Calculated properties

OsReO6, sheet, +3.2% biaxial strain in its plane / r2SCAN / magnetic moment per atom: 0.15 μB per atom
CrFe2Rh (I-4m2) / optB86b-vdW (remark: doubtful) / magnetic moment per atom: 0.67 μB per atom
NiPd₂Co (I4/mmm, #139) / OFR2 / magnetic moment per atom: 0.82 μB per atom
CdMnS₂ (Cm, #8), under biaxial strain of +0.5% in the (100) plane / HSE06 / magnetic moment per atom: 0.00 μB per atom
ZrOsCoGa (F4̄3m, #216), lattice parameters set to ZrFeCoGa values / PBEsol / magnetic moment per atom: 0.00 μB per atom
NiCo6Pt (P-6m2) / LDA / magnetic moment per atom: 1.32 μB per atom
wolframite-type NiMoO4 (P2/c), -0.8% uniaxial strain along [010] / HSE06 / magnetic moment per atom: 0.33 μB per atom
YCo₂P₂ (P4/nmm, #129) / PBEsol / magnetic moment per atom: 0.07 μB per atom
NiBi₂O₆ (P4₂/mnm, #136), ferromagnetically ordered / BEEF-vdW / magnetic moment per atom: 0.21 μB per atom
TiFe₆Ge₄Si₂ (P6/mmm, #191), [11̄00] axis strained uniaxially by +3% / HSE06 / magnetic moment per atom: 0.01 μB per atom
BaNi₄InO₇ (F4̄3m, #216), tetrahedral spin order / PBEsol / magnetic moment per atom: 0.00 μB per atom
PtNO2F6 (Cmmm), +1.6% uniaxial strain along [010] / LDA / magnetic moment per atom: 0.10 μB per atom
CaMnO₂ (P4/mmm, #123), ↑↑↓↓ / r2SCAN / magnetic moment per atom: 0.00 μB per atom
KTiSe₂ (C2/c, #15), lattice parameters set to RbTiSe₂ values / HSE06 / magnetic moment per atom: 0.25 μB per atom
MoSn₂S₂Se₄ (C2/m, #12) / LAK / magnetic moment per atom: 0.22 μB per atom
Hf2Mo3Fe (R-3m) / PBEsol / magnetic moment per atom: 0.18 μB per atom
beta-Mn₂V₂O₇, under biaxial strain of -0.8% in the (001) plane / PBEsol (remark: doubtful: it relaxed to a cell whose proportions differ from the given one's by over 8%) / magnetic moment per atom: 0.91 μB per atom
NdBiTe (P4/nmm, #129) / r2SCAN / magnetic moment per atom: 1.01 μB per atom
NaCl-type PuBi / r2SCAN / magnetic moment per atom: 2.53 μB per atom
FePtCu (Imm2, #44), uud state / WC / magnetic moment per atom: 0.36 μB per atom
Ba₂MoWO₆ (Fm3̄m, #225) / r2SCAN / magnetic moment per atom: 0.20 μB per atom
quaternary Heusler CrFeCoGe, under biaxial strain of +0.8% in the (001) plane / PBEsol / magnetic moment per atom: 0.75 μB per atom; vs measured: unstrained CrFeCoGe (F-43m): saturation moment per atom = 0.75 μB (polycrystal, 5 K, M(H) in a PPMS)
MgMn₅Se₆ (P6̄2m, #189) / r2SCAN / magnetic moment per atom: 2.08 μB per atom
Sr₂LuFeO₆ (Fm3̄m, #225), ε_biax = +2% in the (001) plane, all other strains zero / PBEsol (remark: not the ground state) / magnetic moment per atom: 0.30 μB per atom